Benchmark for C9H7BrCl3N3 (P21)

Volume: calculated: r2SCAN+rVV10 12.49 Å³/atom | experiment: 13.34 Å³/atom (293 K, diffraction)